C2H9GeNO (Pnma): calculated and measured properties

Volume. Calculations give 9.28 Å³/atom with r2SCAN+rVV10. In the lab it is 9.96 Å³/atom (153 K, diffraction).